Calculated properties

compound  symmetry  system  functional  volume [Å³ per atom]  measured
CaLu2SbN  P4/mmm  -  r2SCAN  21  -
silver zinc indium oxide (AgZn2InO4)  I-42m  -3% uniaxial strain along [110]  LDA  13  -
Mo2SeTe3  Pm  +3% uniaxial strain along [100]  HSE06+D3(BJ)  22  -
CaN2Cl2  C2/m  +0.8% biaxial strain in the (001) plane  vdW-DF-cx  26  -
Nb-Cd compound NbCd3  Pm-3m  -  LDA  18  volume = 18.72 Å³/atom (diffraction)
HP-Bi2O3  -  -0.8% biaxial strain in the (0001) plane  r2SCAN  16  unstrained Bi2O3 (P-421c): volume = 16.88 Å³/atom (diffraction)
gallium aluminum nitride (GaAl3N4)  P3m1  at 15 GPa  PET-OMat-S (machine-learned potential)  10  -
Pb2Ge3C  Cm  at 4 GPa  r2SCAN+rVV10+SOC  22  -